formula; space group; system; method; remark; result; expt.
ScPt2Cu; P4/mmm; -; r²SCAN; -; "ρ_calc 13.75 g/cc; energy above the lowest-energy combination of other phases -41 meV/atom; E_coh 5.77 eV atom⁻¹; electronic DOS g(E_F) 0.16 per eV per atom"; -
CaAgSb(210) surface; Pnma, orthorhombic; -; r²SCAN; -; surface energy γ 0.58 J m⁻²; -
Ti3GeN(150) surface; Cmcm, orthorhombic; -; r²SCAN; -; surface energy γ 2.10 J m⁻²; -
KTlO; C2/m, monoclinic; -; r²SCAN+rVV10; -; "ρ_calc 6.32 g/cc; energy above the lowest-energy combination of other phases -95 meV/atom; E_coh 3.17 eV atom⁻¹"; -
Sc5GaS4; I4/m; -; r²SCAN+rVV10; -; bulk modulus K 98 GPa; -
LaPdGa6(102) surface; P4/mmm, tetragonal; -; RPBE; on (102), nearest to Ga and Pd; RPBE dissociative adsorption energy of CH4 (adjacent fragments) 0.96 eV; -
Ba3GeO5; I4/mcm, tetragonal; -; HSE; -; theoretical bandgap energy 4.60 eV; -
Ni9GaB8; Cmcm; interstitial H; r²SCAN; -; "binding energy E_b of one inserted H atom -0.60 eV; ΔV on adding one H atom 2.0 Å3; ΔM_tot of the cell on adding one H atom 0.00 μ_B"; -
Tl2Zr3Se6; C2/m; -; r²SCAN; -; enthalpy of formation -1.31 eV atom⁻¹; -
CsAuSnSe3; C2/m; -; the study of doping limits (r²SCAN+rVV10, against HSE06's band edges); -; n-type pinning energy below the CBM 0.22 eV; -
melilite-type Y2Be2SiO7; -; -; LDA; -; atomic volume 10.1 Å³ per atom; volume = 10.50 Å³/atom (diffraction)
inverse spinel MgGa2O4; Imma; -; r²SCANh; -; "theoretical E_g (direct) 4.43 eV; ρ_calc 5.40 g/cc; energy above the lowest-energy combination of other phases 6 meV/atom"; MgGa2O4 (spinel, Fd-3m): density = 5.298 g/cm³ (X-ray density)
Cu2C5NH12Br3; P-1, triclinic; -; r²SCAN+rVV10; -; net magnetization 0.00 μ_B/atom; -
Nb2Tc; I4/mmm, tetragonal; -; r²SCAN; -; bulk modulus K 225 GPa; -
MgZnO2; Pna21; -; HSE; -; atomic volume 11.9 Å³ per atom; -
LaNiAl6; P4/mmm, tetragonal; -; r²SCAN; -; "G-modulus 63 GPa; Young's modulus 154 GPa"; -